Compound  Space group  System  Theory  Remark  Result  expt.
monoclinic W₂CoNiSi₂  C2/m, no. 12  -  DFT-r2SCAN  -  maximum local magnetic moment 0.42 μ_B; magnetization 0.08 T; magnitude of the spin polarization at the Fermi level 13 %; ferromagnetic stabilization energy relative to the lowest competing magnetic order 0.0 meV per magnetic atom  -
rhombohedral diyttrium tritelluride (Y₂Te₃)  R-3m, no. 166  compare: structure  PBEsol against the same structure  -  relative energy ΔE_PBEsol referenced to the lower-energy structure reported for the trial 69 meV atom⁻¹  -
tetragonal spinel trimanganese tetroxide  -  double counting: following, kelvin: 600  PBEsol+DMFT at 600 K  -  magnetic-ion contribution to the states at the poorer edge of that gap 63 %  -
orthorhombic Cs₄Na₂Se₃  Cmcm, no. 63  -  DFT-PBE  -  calculated E_g 1.06 eV  -
CaPtSb2  P4/nmm  -  DFT-r2SCAN  -  volume per atom 24.7 Å3/atom  -
gamma′-tetrairon mononitride  -  -  DFT-r2SCAN  -  net magnetization 2.18 Bohr magnetons per atom  saturation moment per atom 1.77 μB
tetragonal Cs₄CoO₂Te  I4₁/amd, no. 141  -  DFT-r2SCAN  -  volume per atom 43.9 Å3/atom  -
hexagonal rubidium hexafluorophosphate (RbPF₆)  P6₃mc, no. 186  -  the Bethe-Salpeter equation (on r2SCAN's bands)  -  BSE binding energy of the lowest singlet exciton 2.929 eV; energy offset ΔE of the lowest optically bright exciton from the lowest singlet state 1243 meV; offset above S_1 of the lowest singlet exciton that is not optically dark 1243 meV; total oscillator strength per unit volume of the lowest-energy bright exciton 1.78 per nm³; f_osc (first bright exciton, optimal polarization) 5.3 per nm³; E(S_1) − E(T_1) 310.3 meV  -
rutile-type rhenium(IV) oxide  -  -  DFT-r2SCAN  -  formation energy per atom -1.50 eV/atom  ReO2 (phase not stated): formation enthalpy -432.9 kJ/mol (298 K)
monoclinic Ag₂Co₂SnS₅  C2, no. 5  -  DFT-r2SCAN  -  density 4.75 g/cm^3; E_compound − E_competing phases 31 meV atom⁻¹; cohesive energy 3.71 eV/atom  -
rhombohedral ZnMn₆O₇  R-3m, no. 166  -  r2SCAN+U  -  calculated E_g 1.75 eV  -
Rb3U2Cl9  R-3c  -  r2SCAN+rVV10  -  formation energy per atom -2.28 eV/atom  -
orthorhombic Mg₂MnN₃  Cmc2₁, no. 36  -  DFT-PBE  -  formation energy per atom -0.54 eV/atom  -
rhombohedral NiCrF₆  R-3, no. 148  -  DFT-PBE  -  formation energy per atom -2.19 eV/atom  -
tetragonal Tl₃CrBrCl₄  I4/mcm, no. 140  -  r2SCAN+U+rVV10  -  net magnetization 0.00 Bohr magnetons per atom  -
tetragonal KNi₂Se₂  I4/mmm, no. 139  compare: mixture  DFT (LDA)  -  volume in the local-density approximation 18.28 Å3/atom; LDA-calculated formation enthalpy ΔH_f at 0 K -0.569 eV/atom; highest LDA on-site magnetic moment 0.00 μ_B  volume 20.49 Å³/atom (diffraction)
CaOsSiO5  C2/c  -  DFT-r2SCAN  -  net magnetization 0.00 Bohr magnetons per atom  -
cubic Laves phase SrAl₂  -  -  DFT-r2SCAN  -  formation energy per atom -0.28 eV/atom  -
LaFeNi4  P6/mmm  -  DFT-r2SCAN  -  maximum local magnetic moment 2.99 μ_B; magnetization 0.57 T; magnitude of the spin polarization at the Fermi level 48 %; ferromagnetic stabilization energy relative to the lowest competing magnetic order 43 meV per magnetic atom  LaFeNi4 (alloy, P6/mmm): ordered moment 2.11 μB (for Fe, 20 K, neutron powder diffraction)
rhombohedral cadmium hafnate (CdHfO₃)  R-3, no. 148  -  DFT-HSE06  -  formation energy per atom -2.59 eV/atom  -
monoclinic Y₂VO₅  C2/c, no. 15  -  r2SCAN+U  the magnetic order is undecided  maximum local magnetic moment 0.71 μ_B; magnetization 0.00 T; ferromagnetic stabilization energy relative to the lowest competing magnetic order 0.0 meV per magnetic atom  -
hexagonal ScRh₃B  P6₃/mmc, no. 194  -  DFT-r2SCAN  -  volume per atom 13.6 Å3/atom  ScRh3B (Pm-3m): volume 13.56 Å³/atom (diffraction)
orthorhombic LiMnVO₄  Cmcm, no. 63  -  r2SCAN+U  -  net magnetization 0.00 Bohr magnetons per atom  -
tetragonal Nb₃Ni₂Os₇  P4/mmm, no. 123  -  DFT-r2SCAN  -  net magnetization 0.00 Bohr magnetons per atom  -
Ba2ScOsO6  R-3m  -  DFT-r2SCAN  -  maximum local magnetic moment 1.15 μ_B; magnetization 0.00 T  -
rhombohedral Cr₄B₆O₁₅  R3, no. 146  -  r2SCAN+U  -  volume per atom 10.6 Å3/atom  -
tetragonal GdTiGe  I4/mmm, no. 139  -  DFT-PBE  -  maximum local magnetic moment 7.22 μ_B; magnetization 1.57 T; magnitude of the spin polarization at the Fermi level 8 %; ferromagnetic stabilization energy relative to the lowest competing magnetic order 16 meV per magnetic atom  saturation moment per atom 2.333 μB (polycrystal, 10 K, saturation magnetisation)
monoclinic Mn₃Ti₃O₈  P2/c, no. 13  -  r2SCAN+U  -  formation energy per atom -2.73 eV/atom  -
monoclinic CsLu₂BiSe₆  Cm, no. 8  -  HSE06+D3  -  volume per atom 28.6 Å3/atom  -
orthorhombic bismuth(III) bromide (BiBr₃)  Pnma, no. 62  -  r2SCAN+D4  -  density 5.75 g/cm^3; E_compound − E_competing phases 45 meV atom⁻¹  BiBr3 (P21/c): density 5.72 g/cm³ (298 K)
orthorhombic Gd₂Fe₂SiC  Immm, no. 71  -  DFT-r2SCAN  -  maximum local magnetic moment 7.05 μ_B; magnetization 0.00 T; magnitude of the spin polarization at the Fermi level 0.0 %  -
tetragonal Sr₂CrRuO₆  P4/mcc, no. 124  -  r2SCAN+U  -  net magnetization 0.00 Bohr magnetons per atom  -